DFT results

According to r2SCAN+U, Fe$_{4}$LuBaO$_{7}$ (space group P2$_{1}$, No. 4) has a saturation magnetization of 0.066 T.
According to DFT-HSE06, wurtzite CdTe (space group P63mc) has a calculated E$_{g}$^dir of 1.61 eV, a calculated E$_{g}$ (with SOC) of 1.31 eV and a calculated smallest direct gap including spin–orbit coupling (SOC) of 1.31 eV. Experiment gives CdTe (P63mc) a band gap of 1.47 eV (film, UV-Vis absorption).
At the r2SCAN+rVV10 level, InAgTlBr$_{5}$ (space group C2/c, No. 15) shows a hull distance of 51 meV atom⁻¹, a cohesive energy E$_{c}$ of 2.76 eV atom⁻¹, a density of 5.15 g/cm^3 and a formation enthalpy with spin-orbit coupling of -0.783 eV atom⁻¹.
At the DFT-r2SCAN level, Ir$_{19}$La$_{5}$P$_{12}$ (space group P$\bar{6}$2m, No. 189) shows a 5d orbital population per La atom (occupied states) of 2.4, an E$_{F}$-referenced center of mass of the occupied La 5d partial DOS of -3.93 eV, a 4f orbital population per La atom (occupied states) of 0.3, an E$_{F}$-referenced center of mass of the occupied La 4f partial DOS of -2.70 eV, a 5d orbital population per Ir atom (occupied states) of 7.8 and an E$_{F}$-referenced center of mass of the occupied Ir 5d partial DOS of -3.95 eV.
According to DFT-r2SCAN, Hf8Si (space group I4/mmm) has a main component V$_{zz}$ of the EFG tensor at Si of -0.71 ×10²¹ V/m² and an asymmetry parameter η of the Si EFG tensor of 0.00.
According to DFT-r2SCAN, Ag$_{2}$Sr$_{2}$Ba$_{3}$ (space group C2/m, No. 12) has an elastic constant C$_{11}$ of 22.5 GPa, an elastic constant C$_{12}$ of 11.4 GPa, an elastic constant C$_{13}$ of 5.0 GPa, an elastic constant C$_{22}$ of 28.2 GPa, an elastic constant C$_{23}$ of 10.3 GPa and an elastic constant C$_{33}$ of 18.6 GPa.
According to DFT-HSE06, NaFePO$_{4}$F (space group C2/c, No. 15) has a calculated E$_{g}$^dir of 3.67 eV.
At the DFT-r2SCAN level, BaAu4As3 (space group P4/mmm) shows a bare conduction-electron plasma energy E$_{p}$ of 3.63 eV, a smallest principal value of unscreened ħω_p of 3.26 eV, a first (lowest) plasmon energy of 12.83 eV, a solar absorptance at zero transmittance of 46 %, a visible transmittance T$_{vis}$ at a film thickness of 10 nm of 23 % and a hyperbolic bandwidth of 0.00 eV.
At the DFT-r2SCAN level, MgHg(SO4)2 (space group C2/m) shows an average Bader volume per Mg atom of 4.7 Å3, an average Bader volume per Hg atom of 20.1 Å3, an average Bader volume per S atom of 3.5 Å3 and an average Bader volume per O atom of 15.2 Å3.
According to r2SCAN+rVV10, ZrCoTlSe$_{3}$ (space group P2$_{1}$/m, No. 11) has a calculated bandgap energy of 0.6 eV.
At the r2SCAN+rVV10 level, MgSmCsCl$_{6}$ (space group P312, No. 149) shows a shortest Mg–Cl distance of 2.51 angstrom, a shortest Sm–Cl distance of 2.70 angstrom and a shortest Cs–Cl distance of 3.43 angstrom.
According to r2SCAN+rVV10, NpPtCsS$_{3}$ (space group Cmcm, No. 63) has an E$_{F}$-referenced center of mass of the occupied Np 5f partial DOS of -0.93 eV, a 3p orbital population per S atom (occupied states) of 4.5 and an E$_{F}$-referenced center of mass of the occupied S 3p partial DOS of -3.31 eV.
According to DFT-r2SCAN, Ti5Mn7 (space group P-3m1) has a nearest-neighbour Mn–Mn distance of 2.39 angstrom and a shortest Ti–Mn distance of 2.50 angstrom.
According to DFT-r2SCAN, LaCuAu (space group P-6m2) has an avg. Bader charge (La) of 1.58 e, an avg. Bader charge (Cu) of -0.37 e and an avg. Bader charge (Au) of -1.21 e.
At the r2SCAN+rVV10 level, C$_{13}$H$_{9}$ClN$_{2}$O$_{2}$ (space group P2$_{1}$, No. 4) shows an effective mass of electrons of 7.60 m_e.
At the r2SCAN+rVV10 level, Pa$_{2}$Ag$_{2}$BaS$_{7}$ (space group I4/mmm, No. 139) shows a conduction-band density-of-states effective mass of 8.4 m_e, an effective density of states in the conduction band at room temperature of 6.1e+20 cm⁻³, a CB1–CB2 separation of 0.00 eV, a hole effective mass of 0.58 m_e, a density of states effective mass of holes of 1.4 m_e and a 300 K effective density of valence-band states N$_{V}$ of 4.2e+19 cm⁻³.
According to DFT-r2SCAN, InRh$_{3}$La$_{2}$Ge$_{4}$ (space group P$\bar{4}$m2, No. 115) has an average Bader volume per La atom of 21.5 Å3, an average Bader volume per Rh atom of 20.7 Å3, an average Bader volume per In atom of 19.5 Å3 and an average Bader volume per Ge atom of 18.0 Å3.
At the DFT-r2SCAN level, LuPd5P (space group #123) shows an E$_{form}$ of -0.8 eV atom⁻¹.
At the DFT-r2SCAN level, La3Au2Sn2 (space group C2/m) shows a Fermi-level density of states g(E$_{F}$) in the presence of SOC of 0.81 per eV per atom.
According to r2SCAN+rVV10, Al$_{2}$GeBr$_{8}$ (space group C2/m, No. 12) has a shortest Al–Br distance of 2.26 angstrom and a shortest Ge–Br distance of 2.81 angstrom.
At the DFT-r2SCAN level, Sr$_{6}$Sb$_{2}$O$_{11}$ (space group P1, No. 1) shows a conduction-band density-of-states effective mass of 0.48 m_e, an effective density of states in the conduction band at room temperature of 8.4e+18 cm⁻³, a CB1–CB2 separation of 0.16 eV, a hole effective mass of 4.8 m_e, a density of states effective mass of holes of 6.3 m_e and a 300 K effective density of valence-band states N$_{V}$ of 3.9e+20 cm⁻³.
According to DFT-r2SCAN, RhTiSi (space group P$\bar{6}$2m, No. 189) has an ω$_{p}$ of 2.43 eV, a √⟨v_F²⟩ of 2.06 ×10⁵ m/s, an interconnect figure of merit ρλ of 18.7 ×10⁻¹⁶ Ω m², a minimum unscreened plasma frequency of 1.85 eV, a largest principal value of ω$_{p}$ of 3.31 eV and a product of resistivity and electron mean free path along the most favourable axis of 11.2 ×10⁻¹⁶ Ω m².
According to r2SCAN+U, NpCoF$_{6}$ (space group R$\bar{3}$m, No. 166) has a shortest Co–F distance of 2.03 angstrom and a shortest Np–F distance of 2.17 angstrom.
According to r2SCAN+rVV10, Ga$_{2}$Hg$_{2}$IBr (space group Pmc2$_{1}$, No. 26) has a main component V$_{zz}$ of the EFG tensor at I of -6.10 ×10²¹ V/m², an asymmetry parameter η of the I EFG tensor of 0.82, an absolute value of the nuclear quadrupole coupling constant of iodine of 101 MHz, a highest ν$_{NQR}$(I) of 27.6 MHz, a main component V$_{zz}$ of the EFG tensor at Br of 4.83 ×10²¹ V/m² and an asymmetry parameter η of the Br EFG tensor of 0.39.
At the GW (G0W0@r2SCAN) level, MnCa$_{4}$O$_{5}$ (space group I4/m, No. 87) shows a calculated E$_{g}$^dir of 4.88 eV, a calculated E$_{g}$ (with SOC) of 4.88 eV, a QP weight at the VBM of 0.74 and a quasi-particle pole strength at the conduction band bottom of 0.83.
At the r2SCAN+rVV10 level, AuF$_{3}$ (space group P6$_{1}$22, No. 178) shows a conduction-band density-of-states effective mass of 5.2 m_e, an effective density of states in the conduction band at room temperature of 3e+20 cm⁻³, a CB1–CB2 separation of 0.00 eV, a hole effective mass of 6.4 m_e, a density of states effective mass of holes of 13 m_e and a 300 K effective density of valence-band states N$_{V}$ of 1.2e+21 cm⁻³.
According to DFT-r2SCAN, Ir$_{7}$Sc (space group Fm$\bar{3}$m, No. 225) has an E$_{form}$ of -0.4 eV atom⁻¹.
At the DFT-r2SCAN level, Ga$_{2}$Ba (space group Imma, No. 74) shows a mean imaginary part of the interband dielectric function from 800 to 2500 nm of 25.
According to r2SCAN+rVV10, GdTlP$_{2}$S$_{6}$ (space group P2$_{1}$, No. 4) has an average volume per atom of 23 Å3/atom.
According to DFT-r2SCAN, La8Sn5P (space group I-4) has a magnetization M of 0.0 μB/atom.
At the r2SCAN+rVV10 level, ZnTl$_{2}$Cl$_{2}$F$_{2}$ (space group C2/m, No. 12) shows an electron effective mass parallel to the layers of 0.41 m_e, a conduction-band density-of-states effective mass of 0.70 m_e, an effective density of states in the conduction band at room temperature of 1.5e+19 cm⁻³, a CB1–CB2 separation of 0.49 eV, a hole effective mass of 1.4 m_e and a hole mass m$_{h}$ along the layers of 1.3 m_e.
According to r2SCAN+U, YNi4Au3O12 (space group Im-3) has an ε$_{2}$ at 3 eV excluding the intraband (Drude) term of 4.5 and an ε$_{2}$ at 5 eV excluding the intraband (Drude) term of 6.6.